Calculated properties

vdW-DF-C09 run on AuCu3In4 in P3m1 finished: near-Fermi-level density of states (DOS, window half-width ≈ 0.2 eV) = 0.346 states/eV per atom
GGA-PBE run on gallium selenide, nanosheet finished: minimum optical phonon frequency ω_min at the Γ point (imaginary modes negative) = 55.67 cm-1
GGA-PBE run on Ir2Au2Ga3Al3 in Pm (remark: doubtful: it includes the strain energy of another functional's geometry) finished: ΔH_f = -0.46 eV per atom
rev-vdW-DF2 run on NbTaTi2Si4 in Pmmm finished: near-Fermi-level density of states (DOS, window half-width ≈ 0.2 eV) = 0.471 states/eV per atom
GGA-PBEsol run on cubic lead titanate finished: V/N = 12.0 A^3/atom [lab value: PbTiO3 (P4mm): volume = 12.66 Å³/atom (90 K, diffraction)]
GGA-PBE run on SrFeZrTiO6 in F-43m finished: near-Fermi-level density of states (DOS, window half-width ≈ 0.2 eV) = 0.402 states/eV per atom, spin polarisation of the electronic states near the Fermi level = -100 %, maximum site-projected spin moment = 3.548 μ_B
MACE-MPA-0 (machine-learned potential) run on Ti2IrCu in P4/mmm finished: bulk elastic modulus = 154 GPa
GGA-PBE run on AsGa2AlN4 in Pm finished: calculated bandgap energy = 0.00 eV
PET-OMat-S (machine-learned potential) run on body-centered cubic lead finished: V/N = 31.6 A^3/atom [lab value: Pb (Fm-3m): volume = 30.32 Å³/atom (diffraction)]
r²SCAN run on Na2ScCoF7 in C2/m finished: maximum site-projected spin moment = 2.750 μ_B
GGA-PBEsol run on manganese silicon nitride in Pna2_1, biaxially strained by -1% in the (010) plane finished: calculated minimum direct band gap = 1.367 eV
GGA-PBEsol run on NiAg in Cmmm finished: V/N = 13.7 A^3/atom
r²SCAN run on Sn2PbZrO6 in Fm-3m finished: directional harmonic mean hole mass ⟨1/m_h*⟩⁻¹ = 0.501 m_e
PET-MAD-S 1.6 (machine-learned potential) run on wurtzite zinc selenide in P6_3mc, biaxially strained by -1% in the (0001) plane finished: E(ε) − E(0) = 1.790 meV/atom, avg. in-plane stress (+ = tension) = -1.280 GPa
PBE+D3(BJ) run on InSn in P6_3/mmc finished: elastic constant C13 = 38.50 GPa, elastic constant C33 = 61.16 GPa, elastic constant C44 = 15.06 GPa, VRH Poisson's ratio = 0.413, v_L (polycrystal) = 2.847 km s⁻¹, S-wave velocity of the polycrystalline material = 1.095 km s⁻¹
vdW-DF-cx run on SrTiNi2P2 in R3m finished: near-Fermi-level density of states (DOS, window half-width ≈ 0.2 eV) = 0.381 states/eV per atom
r²SCAN run on ScCrH2 in Pmmm finished: magnetic moment = 0.59 μB/atom
WC run on Mg3ZnS4 in C2/m, -2.4% biaxial strain in the (010) plane finished: calculated bandgap energy = 1.64 eV
LAK run on Si2CGe in P6_3mc (remark: doubtful: it includes the strain energy of another functional's geometry) finished: ΔH_f = 0.45 eV per atom
GGA-PBEsol run on Al3PAs2 in P3m1, +1% (0001) biaxial strain, out-of-plane dimension fixed finished: static dielectric constant ε_0 = 11.4
r²SCAN run on PbAg2O2 in I41/amd (remark: doubtful) finished: directional harmonic mean hole mass ⟨1/m_h*⟩⁻¹ = 1.310 m_e
r2SCAN+rVV10 run on SrCd3O4 in Pm-3m finished: V/N = 13.9 A^3/atom
GGA-PBEsol run on Zn2STe in P3m1 finished: V/N = 23.5 A^3/atom
PET-OMat-S (machine-learned potential) run on ordered AlAs0.5P0.5 in R3m finished: Voigt–Reuss–Hill shear modulus = 42.81 GPa, polycrystalline Young's modulus (Hill) = 107.6 GPa, elastic constant C11 = 138.5 GPa, elastic constant C12 = 45.23 GPa, elastic constant C13 = 37.12 GPa, elastic constant C33 = 147.7 GPa